FeCo2Al3 (space group I4/mmm) was studied in PBEsol, where its theoretical band gap equals 0.00 eV.
Within r2SCAN+D3(BJ), trigonal Pt2 S8 V1 Zr1 (space group P3m1, #156) (1.5 GPa) is found to have a theoretical band gap of 0.00 eV.
In2Al2NAs3 (space group Amm2) (+2.25% shear strain between [100] and [001]) was studied in SCAN, where its theoretical band gap equals 0.00 eV.
tetragonal O4 Sr2 Ta1 (space group I4/mmm, #139) (under uniaxial strain of -1.5% in the [100] direction) was studied in LDA, where its theoretical band gap equals 0.00 eV.
tetragonal Al1 Mg2 Pd1 (space group P4/mmm, #123) (under uniaxial strain of -3.6% in the [100] direction) was studied in LDA, where its theoretical band gap equals 0.00 eV.
orthorhombic Co3 Cu1 V2 (space group Amm2, #38) was studied in SOGGA11, where its theoretical band gap equals 0.00 eV.
Within HSE06, Pt3Co3Ni4 (space group P3m1) is found to have a theoretical band gap of 0.00 eV.
Within GLLB-SC, rhombohedral Zn3V2O8 (zinc orthovanadate) (space group R-3m, #166) ((0001) biaxial strain, ε_∥ = +2%, ε_⊥ = 0) is found to have a theoretical band gap of 4.56 eV. In the lab, unstrained Zn3V2O8 (Cmce) shows a band gap of 2.96 eV (powder, UV-vis absorption edge with integrating sphere).
Within r2SCAN, tetragonal Au4 Ca2 Ga1 Ge3 (space group P-4m2, #115) (under uniaxial strain of -0.5% in the [001] direction) is found to have a theoretical band gap of 0.00 eV.
Within TASK, sinoite (disilicon dinitride oxide) ([100], [010] shear strain component = +2.4%) is found to have a theoretical band gap of 7.40 eV.
Mg2Sn4CN (space group P-3m1) was studied in LDA, where its theoretical band gap equals 0.00 eV.
Within HSE06+D3(BJ), trigonal ordered Zr0.2Ti0.8Se2 (space group P-3m1, #164) (3 GPa) is found to have a theoretical band gap of 0.00 eV.
Within HSE06, monoclinic Cd2 Cl6 Mg1 (space group C2/m, #12) is found to have a theoretical band gap of 5.21 eV.
tetragonal Co2 Hf1 In3 Ni2 (space group P-4m2, #115) was studied in TASK, where its theoretical band gap equals 0.00 eV.
Within MS2, rhombohedral Al2 C1 Ga1 (space group R-3m, #166) is found to have a theoretical band gap of 0.00 eV.
Within r2SCAN+rVV10, monoclinic C14H10 (space group P21, #4) (3 GPa) is found to have a theoretical band gap of 2.78 eV.
α-SnSe (space group Pnma) was studied in rev-vdW-DF2, where its theoretical band gap equals 0.52 eV. Measurements on SnSe (Pnma) find a band gap of 0.9 eV (Pnma, indirect).
Within r2SCAN+rVV10, monoclinic Co1 Sb1 Se4 (space group C2/m, #12) is found to have a theoretical band gap of 0.00 eV.
monoclinic Hf2 S3 Se3 Zr1 (space group Cm, #8) was studied in HSE06+D3(BJ), where its theoretical band gap equals 1.28 eV.
tetragonal Ge3 In1 Ir4 Sr2 (space group P-4m2, #115) (in the Ca2Ir4InGe3 lattice) was studied in r2SCAN+SOC, where its theoretical band gap equals 0.00 eV.
Within GLLB-SC, orthorhombic SrZrSe3 (strontium zirconium selenide) (space group Pnma, #62) (under uniaxial strain of +1% in the [001] direction) is found to have a theoretical band gap of 0.95 eV.
Within r2SCAN-L, hexagonal Co2B (dicobalt boride) (space group P63/mmc, #194) is found to have a theoretical band gap of 0.00 eV. Experimentally, Co2B (I4/mcm) has a band gap of 0 eV (a metal, no gap).
Within PBEsol, monoclinic Se1 Te2 Zn3 (space group C2/c, #15) is found to have a theoretical band gap of 0.00 eV.
monoclinic As1 Se2 (space group C2/m, #12) (8 GPa) was studied in vdW-DF2, where its theoretical band gap equals 0.00 eV.